DFT results

| formula | space group | system | method | mean atomic volume [A^3/atom] | measured |
|---|---|---|---|---|---|
| AuNi2Pd9 | P4/mmm, No. 123 | at 3 gigapascals | EAM (force field) | 14.2 | - |
| L12 PdCu3 | Pm-3m | - | PET-OMat-S (machine-learned potential) | 12.8 | volume = 12.56 Å³/atom (diffraction) |
| NbPt2SSe5 | P3m1 | at 3 GPa | GFN1-xTB (tight binding) | 16.9 | - |
| IrMo | Pnma, No. 62 | - | GGA-PBEsol | 14.6 | IrMo (Pmma): volume = 14.64 Å³/atom (diffraction) |